Simulation summary

## WMoTe$_4$, two-dimensional (2D) nanosheet, -2% biaxial strain in its plane
PBE0@PBE results
computed smallest direct gap: 2.377 eV

## cubic strontium titanate, at 5 GPa
rev-vdW-DF2 results
remark: doubtful
reciprocal of the direction-averaged inverse hole effective mass: 1.111 m₀

## rhombohedral Ta$_2$Si$_3$C$_2$Ge$_3$ (space group R3m, #160)
SCAN results
electronic DOS in a window of about ±0.2 eV centered on the Fermi energy: 0.495 states/eV per atom

## monoclinic Pt$_8$GeSi$_7$ (space group Pm, #6), -2.25% biaxial strain in the (010) plane
PET-OMat-S (machine-learned potential) results
atomic volume: 15.2 Å^3/atom

## trigonal Mg$_3$Cd$_2$Zn$_3$O$_8$ (space group P3m1, #156), +1.5% uniaxial strain along [1-100]
PBE+D3 results
average electron effective mass: 0.19 m₀

## orthorhombic RuIrO$_4$ (space group Cmmm, #65)
PBEsol results
atomic volume: 10.4 Å^3/atom

## Ca2Mn2N (space group P4/mmm), +1% biaxial strain in the (001) plane, other dimensions held
r²SCAN+rVV10 results
remark: doubtful: differences from other cells or methods may come from unequal k-meshes, smearings or other settings
highest spin magnetic moment among all atomic sites: 4.192 μB

## rhombohedral Sc$_2$GaAlO$_6$ (space group R3, #146), on the lattice of Sc2InAlO6
PBE results
Hill shear modulus: 51.96 GPa
Young's modulus E in the Hill approximation: 133.3 GPa
elastic tensor component C$_{11}$: 239.6 GPa
elastic tensor component C$_{12}$: 99.77 GPa
elastic tensor component C$_{13}$: 27.81 GPa

## trigonal lutetium oxysulfide (space group P$\bar{3}$m1, #164)
PBE results
remark: doubtful
average electron effective mass: 0.45 m₀

## monoclinic TaSSe (space group C2, #5)
MACE-MPA-0 (machine-learned potential) results
remark: doubtful: it includes the strain energy of another functional's geometry
ΔH$_f$: -0.90 eV per atom

## trigonal Ga$_5$Al$_3$Se$_8$ (space group P3m1, #156), +3% biaxial strain in the (0001) plane
PBE+D3 results
average electron effective mass: 0.10 m₀

## hexagonal ScNbN$_2$I$_2$ (space group P$\bar{6}$m2, #187), -0.5% uniaxial strain along [0001]
PBE+D3(BJ) results
atomic volume: 19.3 Å^3/atom

## tetragonal MnFeSb (space group P4/nmm, #129)
PBE results
electronic DOS in a window of about ±0.4 eV centered on the Fermi energy: 0.823 states/eV per atom
highest spin magnetic moment among all atomic sites: 3.079 μB

## cubic Cs$_2$MoNaF$_6$ (space group Fm$\bar{3}$m, #225)
HSE06@PBE results
computed bandgap: 4.26 eV

## Al2Ga2SiO8 (space group C2/m), +1.6% uniaxial strain along [100]
PBEsol results
computed smallest direct gap: 3.294 eV

## monoclinic HfTi$_2$N$_3$ (space group C2/m, #12), -3% biaxial strain in the (001) plane
PET-OMat-S (machine-learned potential) results
energy relative to the unstrained structure: 29.40 meV per atom
mean in-plane stress σ$_∥$ (positive = tensile): -15.82 GPa

## tetragonal Ca$_2$SbNbO$_6$ (space group P4/mmm, #123)
MACE-MPA-0 (machine-learned potential) results
atomic volume: 14.1 Å^3/atom

## monoclinic WTaS$_2$Te$_2$ (space group Pm, #6)
PBE+D3(BJ) results
ΔH$_f$: -0.56 eV per atom

## cementite-type tricobalt carbide
PBEsol results
electronic DOS in a window of about ±0.4 eV centered on the Fermi energy: 1.116 states/eV per atom
spin polarisation of the electronic states near the Fermi level: -47.73 %
highest spin magnetic moment among all atomic sites: 0.987 μB

## tetragonal NaCuS (space group P4/nmm, #129), +1% biaxial strain in the (001) plane
HSE06 results
computed smallest direct gap: 1.643 eV

## rhombohedral Hf$_2$Zr$_3$C$_5$ (space group R$\bar{3}$m, #166), +1% biaxial strain in the (10-10) plane, other dimensions held
PBE results
average nearest-neighbor distance: 2.347 Å
minimum first-shell coordination distance d$_{min}$ of Hf: 2.336 Å
d$_{max}$ from Hf to its first coordination shell: 2.353 Å

## BaCuO2 (space group Pmma)
MACE-MPA-0 (machine-learned potential) results
atomic volume: 16.3 Å^3/atom

## ZnI2 (space group R-3m)
PBE results
computed smallest direct gap: 1.864 eV
experiment: ZnI2 (I41/acd): band gap = 4.75 eV

## beta-quartz germanium dioxide (space group P6$_2$22, #180), at 3 GPa
LDA results
computed bandgap: 3.29 eV
experiment: GeO2 (rutile, P42/mnm) at ambient pressure: band gap = 4.6 eV (single crystal, spectroscopic ellipsometry)

## trigonal hafnium ditelluride (space group P$\bar{3}$m1, #164), -3% uniaxial strain along [1-100]
LDA+SOC results
electronic DOS in a window of about ±0.2 eV centered on the Fermi energy: 0.335 states/eV per atom
⟨v$_F$⟩: 5.284 10⁵ m/s

## Mn6RuPtN2 (space group P4/mmm)
PBEsol results
remark: doubtful
unit cell dimension a: 3.783 Å
c-axis length: 7.662 Å
crystal density: 9.902 g/cm³
average nearest-neighbor distance: 2.047 Å
minimum first-shell coordination distance d$_{min}$ of Mn: 1.898 Å
d$_{max}$ from Mn to its first coordination shell: 1.922 Å

## monoclinic SnWO$_5$ (space group Pm, #6), -2.4% uniaxial strain along [001]
PBEsol results
average electron effective mass: 0.55 m₀

## antifluorite magnesium stannide
PBE results
remark: without LO-TO splitting
ω$_{max}$(Γ): 209 cm⁻¹
experiment: highest zone-centre phonon = 221 cm⁻¹ (antifluorite, ceramic, 300 K, Raman spectroscopy)

## orthorhombic Au$_2$PbPSb (space group Amm2, #38), +3.6% uniaxial strain along [010], other dimensions held
r2SCAN results
electronic DOS in a window of about ±0.2 eV centered on the Fermi energy: 0.354 states/eV per atom

## Co7PtPd6 (space group P4/mmm), at 16 GPa
r2SCAN results
magnetic moment per atom: 1.16 Bohr magnetons per atom

## Al12P6As3BiSb2 (space group P1)
PBE results
remark: doubtful
average electron effective mass: 0.33 m₀

## rhombohedral HfSiC$_2$ (space group R3m, #160)
PET-OMat-S (machine-learned potential) results
frequency of the lowest Γ-point optical mode (negative values denote imaginary frequencies): 128.4 cm⁻¹